First-principles data

Li2SnSeS2 (Cmc21)
functional: HSE06
atomic volume: 23.4 A^3/atom

trigonal Mg4V2O9 (P-3c1)
functional: r2SCAN+U
theoretical minimum direct band gap: 2.43 eV

triclinic Ga3AlO6 (P-1), Li in an interstitial position
functional: a hydrogen-like model (on r2SCAN's band mass)
remark: a hydrogen-like estimate
donor transition level below the conduction band minimum: 0.04 eV
trap depth of the deepest defect level, relative to the nearest band edge: 0.04 eV

Y6GaSe2S3 (C2/m)
functional: r2SCAN+rVV10
modulus of rigidity (G): 54 GPa
E-modulus: 134 GPa

tetragonal Ba7Bi3O2 (I4/mmm)
functional: r2SCAN+rVV10
surface energy of the most stable facet and termination: 0.39 J m-2
WF of the most easily formed facet in its most stable termination: 2.21 eV

tetragonal ThGeO4 (thorium germanate) (I4_1/amd)
functional: HSE06
ε_∞: 3.54
frequency of the softest optical mode at the Brillouin-zone center: 111 cm-1
highest Γ-point phonon frequency including LO–TO splitting: 843 cm-1

hexagonal Zn2InGaO5 (P6_3/mmc)
functional: r2SCAN
theoretical minimum direct band gap: 1.82 eV
measured: band gap = 3.16 eV (powder, diffuse reflectance)

B2 magnesia
functional: r2SCAN+rVV10
atomic volume: 9.0 A^3/atom
measured: MgO (Fm-3m): volume = 9.35 Å³/atom (300 K, diffraction)

orthorhombic CrUO4 (chromium uranate) (Pbcn)
functional: HSE06 (on a learned potential's structures, which DFT didn't relax again where its forces were small, with any size correction from that potential's own relaxations, and in HSE06's lattice)
remark: here with no correction for the supercell's size
activation energy for oxygen migration by the vacancy mechanism along the most favourable path, calculated with HSE06: 1.14 eV

Zr2Ag (I4/mmm)
functional: r2SCAN+rVV10
elongation of the equilibrium crystal shape: 1
degree of flatness of the equilibrium particle shape: 1.18
proportion of the equilibrium particle surface occupied by the dominant facet type: 38 %
Wulff-averaged surface energy: 1.90 J m-2
formation energy at a particle size of 5 nm: 0.217 eV per atom
sphericity of the Wulff shape: 0.96

monoclinic GaMoO2 (P2/c)
functional: r2SCAN
crystallographic density D_x: 7.13 g/cc
signed distance to the hull of all other phases (positive above): 270 meV atom⁻¹
atomization energy per atom: 4.98 eV per atom
DOS at the Fermi level: 0.19 per eV per atom

triclinic AgCu3Ga4Se8 (P1)
functional: HSE06
valence-band N_v*K* at the HSE06 level: 0.9
minimum effective mass of holes over all directions at the HSE06 level: 0.45 mₑ
maximum effective mass of holes over all directions with the HSE06 hybrid functional: 0.73 mₑ
smallest HSE06 direct gap between the top two valence bands near the band edge: 0.05 eV
assured hole Fermi surface complexity factor (HSE06): 0.9
assured hole density-of-states effective mass (HSE06): 0.56 mₑ

orthorhombic Y3Ni2Al9 (Immm), (130)-oriented surface, no spin
functional: r2SCAN
remark: perhaps lowered by a distortion
surface energy: 1.40 J m-2

trigonal FeSn2(CN)6 (P-3)
functional: HSE06
theoretical energy gap: 4.75 eV

AgZnGaSe3 (Cc), (101) surface
functional: r2SCAN
surface energy: 0.38 J m-2

tetragonal Hf8Ti2FeSb5 (I422)
functional: r2SCAN
bulk modulus: 129 GPa